DFT results

Compound & Symmetry & System & Functional & Result & experimental value \\
\hline
La3Sc & Imm2 & +1.2% uniaxial strain along [010] & r²SCAN & lattice parameter along the a axis 3.716 Å; cell length b 11.90 Å; lattice constant c 6.251 Å; density 5.546 g/cm^3; ⟨d$_{NN}$⟩ 3.498 Å; d$_{min}$(Sc–first shell) 3.477 Å & - \\
trigonal SiC (silicon carbide) & P3m1 & - & GGA-PBEsol & lattice parameter along the a axis 3.080 Å; lattice constant c 12.60 Å; density 3.216 g/cm^3; ⟨d$_{NN}$⟩ 1.886 Å; d$_{min}$(Si–first shell) 1.885 Å; maximum first-shell bond length around silicon 1.895 Å & SiC (6H, P63mc): density = 3.21 g/cm³ (calculated from cell, X-ray) \\
monoclinic BaZrSb$_6$ (barium zirconium antimonide) & C2/m & +2.4% biaxial strain in the (001) plane & GGA-PBE & lattice parameter along the a axis 15.64 Å; cell length b 4.409 Å; lattice constant c 9.529 Å; density 6.027 g/cm^3; ⟨d$_{NN}$⟩ 2.990 Å; d$_{min}$(Sb–first shell) 2.871 Å & - \\
orthorhombic Ho$_2$Fe$_7$Ag$_4$In$_{12}$ intermetallic & Cmmm & - & GGA-PBE & lattice parameter along the a axis 12.41 Å; cell length b 18.90 Å; lattice constant c 4.406 Å & - \\
In3B4P7 & Cm & at 2 GPa & r²SCAN+rVV10 & lattice parameter along the a axis 9.562 Å; cell length b 6.876 Å; lattice constant c 9.508 Å; density 3.692 g/cm^3; ⟨d$_{NN}$⟩ 1.976 Å; mean radius of the first coordination shell around the phosphorus site 1.914 Å & - \\
μ-phase Ta$_7$Fe$_6$ & - & no spin & GGA-PBE & lattice parameter along the a axis 4.979 Å; lattice constant c 26.27 Å; density 14.15 g/cm^3; ⟨d$_{NN}$⟩ 2.558 Å & - \\
monoclinic Zr$_3$Ti$_3$C$_2$N$_4$ & Cm & - & r²SCAN & lattice parameter along the a axis 16.38 Å; cell length b 3.155 Å; lattice constant c 5.475 Å; density 6.193 g/cm^3; ⟨d$_{NN}$⟩ 2.183 Å; interaxial angle β in the conventional cell 109.5 degrees & - \\
LiNbO3-type manganese metastannate & - & -2% biaxial strain in the (0001) plane & GGA-PBEsol & lattice parameter along the a axis 5.256 Å; lattice constant c 14.40 Å; density 6.410 g/cm^3; ⟨d$_{NN}$⟩ 2.041 Å; d$_{min}$(Sn–first shell) 2.046 Å; maximum first-shell bond length around tin 2.125 Å & - \\
trigonal HfMo$_3$N$_4$ (hafnium molybdenum nitride) & P-3m1 & - & GGA-PBEsol & lattice parameter along the a axis 2.874 Å; lattice constant c 11.40 Å; density 10.64 g/cm^3; ⟨d$_{NN}$⟩ 2.174 Å & - \\
Fe22InC6 & Fm-3m & - & GGA-PBE & lattice parameter along the a axis 10.55 Å & - \\
FeSi-type manganese monosilicide & - & - & GGA-PBE & lattice parameter along the a axis 4.518 Å; density 5.980 g/cm^3; ⟨d$_{NN}$⟩ 2.279 Å; d$_{min}$(Si–first shell) 2.279 Å; maximum first-shell bond length around silicon 2.793 Å & a = 4.557 Å (cubic), density = 5.9 g/cm³ (cubic) \\
trigonal Mg$_4$SeTe$_3$ & P3m1 & - & GGA-PBE & lattice parameter along the a axis 4.519 Å; lattice constant c 14.68 Å; density 3.575 g/cm^3; ⟨d$_{NN}$⟩ 2.727 Å; d$_{min}$(Se–first shell) 2.590 Å; maximum first-shell bond length around selenium 2.691 Å & - \\
orthorhombic TiSnS$_4$ (titanium tin sulfide) & Imma & +1% uniaxial strain along [100] & GGA-PBE & lattice parameter along the a axis 7.050 Å; cell length b 7.432 Å; lattice constant c 10.34 Å; density 3.613 g/cm^3; ⟨d$_{NN}$⟩ 2.484 Å; d$_{min}$(Ti–first shell) 2.449 Å & - \\
monoclinic La$_8$Mn$_4$O$_{17}$ (lanthanum manganese oxide) & C2 & - & PBE+U & lattice parameter along the a axis 11.39 Å; cell length b 11.38 Å; lattice constant c 6.988 Å; interaxial angle β in the conventional cell 113.9 degrees & - \\
cubic CoFe$_2$O$_4$ (cobalt ferrite) & Fd-3m & - & GGA-PBEsol & lattice parameter along the a axis 8.046 Å; density 5.982 g/cm^3; ⟨d$_{NN}$⟩ 1.903 Å; d$_{min}$(O–first shell) 1.892 Å; maximum first-shell bond length around oxygen 1.929 Å & a = 8.389 Å (298 K, powder XRD), density = 5300 kg/m³ (literature input to plate model) \\
tetragonal Sr$_2$SnGeF$_8$ & P4mm & - & r²SCAN+rVV10 & lattice parameter along the a axis 4.178 Å; lattice constant c 10.13 Å; density 4.871 g/cm^3; ⟨d$_{NN}$⟩ 2.204 Å & - \\
monoclinic SnReSe$_4$ (tin rhenium selenide) & P2/m & at 1.5 GPa & rev-vdW-DF2 & lattice parameter along the a axis 5.548 Å; cell length b 3.451 Å; lattice constant c 6.979 Å; density 7.739 g/cm^3; ⟨d$_{NN}$⟩ 2.546 Å; d$_{min}$(Re–first shell) 2.481 Å & - \\
hexagonal ZnSiN$_2$ (zinc silicon nitride) & P-6m2 & - & GGA-PBE & lattice parameter along the a axis 3.347 Å; lattice constant c 4.265 Å; density 4.875 g/cm^3; ⟨d$_{NN}$⟩ 1.932 Å & - \\
NbO2 & I41/amd & +1.5% biaxial strain in the (001) plane & GGA-PBEsol & lattice parameter along the a axis 4.062 Å; lattice constant c 8.667 Å; density 5.801 g/cm^3; ⟨d$_{NN}$⟩ 2.031 Å; d$_{min}$(Nb–first shell) 2.031 Å; maximum first-shell bond length around niobium 2.125 Å & unstrained NbO2 (I41/a): density = 5.9 g/cm³ (single crystal, 293 K) \\
hexagonal Hf$_2$P (hafnium phosphide) & P-62m & -1.5% biaxial strain in the (0001) plane & r²SCAN & lattice parameter along the a axis 6.950 Å; lattice constant c 3.741 Å; density 12.35 g/cm^3; ⟨d$_{NN}$⟩ 2.666 Å; d$_{min}$(P–first shell) 2.568 Å; maximum first-shell bond length around phosphorus 2.843 Å & - \\
rhombohedral HfZrSe$_4$ (hafnium zirconium selenide) & R-3m & +3% biaxial strain in the (0001) plane & GGA-PBEsol & lattice parameter along the a axis 5.096 Å; lattice constant c 17.61 Å; density 7.367 g/cm^3; ⟨d$_{NN}$⟩ 2.643 Å; d$_{min}$(Hf–first shell) 2.624 Å; maximum first-shell bond length around hafnium 2.955 Å & - \\
orthorhombic La$_2$LuAl$_3$O$_9$ (lanthanum lutetium aluminum oxide) & Cmmm & at 2.5 GPa & GGA-PBE & lattice parameter along the a axis 5.312 Å; cell length b 15.90 Å; lattice constant c 3.750 Å; density 7.105 g/cm^3; ⟨d$_{NN}$⟩ 2.018 Å; d$_{min}$(La–first shell) 2.618 Å & - \\
monoclinic SnGe$_7$Se$_5$Te$_3$ & Pm & - & rev-vdW-DF2 & lattice parameter along the a axis 8.825 Å; cell length b 4.063 Å; lattice constant c 12.32 Å; density 5.650 g/cm^3; ⟨d$_{NN}$⟩ 2.655 Å; interaxial angle β in the conventional cell 110.8 degrees & - \\
LiPt2 & Fd-3m & - & GGA-PBE & lattice parameter along the a axis 7.435 Å; density 12.83 g/cm^3; ⟨d$_{NN}$⟩ 2.780 Å & a = 7.6 Å (diffraction) \\
tetragonal BaSrTi$_2$O$_6$ (BST50) & P4/mmm & +1% uniaxial strain along [001] & GGA-PBEsol & lattice parameter along the a axis 3.927 Å; lattice constant c 7.947 Å; density 5.645 g/cm^3; ⟨d$_{NN}$⟩ 2.124 Å; d$_{min}$(Sr–first shell) 2.746 Å; maximum first-shell bond length around strontium 2.777 Å & - \\
monoclinic Au$_9$InSn$_2$ intermetallic & P2 & +1.2% biaxial strain in the (001) plane & r²SCAN & lattice parameter along the a axis 5.789 Å; cell length b 5.250 Å; lattice constant c 7.530 Å; density 15.48 g/cm^3; ⟨d$_{NN}$⟩ 2.882 Å; d$_{min}$(In–first shell) 2.898 Å & - \\
tetragonal ZnNiPCl & I-4m2 & at 3 GPa & GGA-PBE & lattice parameter along the a axis 4.580 Å; lattice constant c 12.57 Å; density 4.800 g/cm^3; ⟨d$_{NN}$⟩ 2.334 Å; d$_{min}$(Zn–first shell) 2.313 Å; maximum first-shell bond length around zinc 2.714 Å & - \\
Sr7CaTi8O24 & Pm-3m & -0.5% biaxial strain in the (111) plane & GGA-PBE & lattice parameter along the a axis 7.851 Å; density 4.874 g/cm^3; ⟨d$_{NN}$⟩ 2.120 Å; d$_{min}$(Sr–first shell) 2.760 Å; maximum first-shell bond length around strontium 2.804 Å; out-of-plane strain ε$_⊥$ for the (111) orientation 0.319 % & - \\
LiVS2 & C2/m & - & GGA-PBEsol & lattice parameter along the a axis 5.807 Å; cell length b 3.340 Å; lattice constant c 6.389 Å; density 3.433 g/cm^3; ⟨d$_{NN}$⟩ 2.423 Å; interaxial angle β in the conventional cell 107.8 degrees & - \\
orthorhombic WPO$_5$ & Pnma & - & GGA-PBEsol & lattice parameter along the a axis 11.23 Å; cell length b 5.323 Å; lattice constant c 6.642 Å; density 4.933 g/cm^3; ⟨d$_{NN}$⟩ 1.624 Å; d$_{min}$(O–first shell) 1.524 Å & a = 11.188, b = 5.228, c = 6.558 Å (single crystal, single-crystal X-ray diffraction at room temperature, on the paper's own axes) \\
orthorhombic AgNS$_2$ & Imm2 & at 4 GPa & r²SCAN+D3(BJ) & lattice parameter along the a axis 2.716 Å; cell length b 8.995 Å; lattice constant c 5.204 Å; density 4.859 g/cm^3; ⟨d$_{NN}$⟩ 1.767 Å; d$_{min}$(Ag–first shell) 2.119 Å & - \\
hexagonal NbReS$_2$Te$_2$ & P-6m2 & at 4 GPa & PBE+D3(BJ) & lattice parameter along the a axis 3.313 Å; lattice constant c 12.41 Å; density 8.424 g/cm^3; ⟨d$_{NN}$⟩ 2.581 Å; d$_{min}$(Re–first shell) 2.396 Å; maximum first-shell bond length around rhenium 2.396 Å & - \\